Calculated properties

## orthorhombic Ag6GaSn (Pmm2, No. 25), -1.5% biaxial strain parallel to (001)
DFT-LDA results
calculated band-gap energy: 0.00 eV

## CdZnSSe (Pmm2)
HSE06@PBE results
calculated band-gap energy: 1.76 eV
measured: Cd0.5Zn0.5S0.5Se0.5 (wurtzite, P63mc): band gap = 2.43 eV (film, 300 K, optical transmission)

## ZrHfN2 (P4/mmm)
PW91 results
calculated band-gap energy: 0.00 eV

## GeTiO4 (P-3m1), P-3m1 order with 25% unlike pairs
hybrid DFT (HSE06) results
calculated band-gap energy: 4.90 eV

## cubic Mg3CuO4 (Pm-3m, No. 221), +0.5% biaxial strain parallel to (001)
DFT (r2SCAN) results
calculated band-gap energy: 0.00 eV

## tetragonal BaCaTi2O6 (P4/mmm, No. 123), at 8 GPa
hybrid DFT (HSE06) results
calculated band-gap energy: 3.40 eV

## orthorhombic Y3TaO7 (Cmmm, No. 65)
HSE06@PBE results
calculated band-gap energy: 5.24 eV

## monoclinic BaSn3O4 (Cm, No. 8)
HSE06@PBE results
calculated band-gap energy: 1.42 eV

## Ge5SiN8 (R-3m), +2.25% biaxial strain in the (11-20) plane, other dimensions held
DFT-LDA results
calculated band-gap energy: 1.50 eV

## CsCl-type RbBr (Pm-3m, No. 221), uniaxial ε_[110] = +2.25%, ε_⊥ = 0
GW (G0W0@PBE) results
calculated band-gap energy: 6.38 eV
measured: unstrained RbBr (rocksalt, Fm-3m): band gap = 7.4 eV

## orthorhombic PbSnCl6 (Pmma, No. 51)
hybrid DFT (HSE06) results
calculated band-gap energy: 0.00 eV

## SnTiS4 (P3m1), on the lattice of SnGeS4
PBE+D3(BJ) results
calculated band-gap energy: 0.42 eV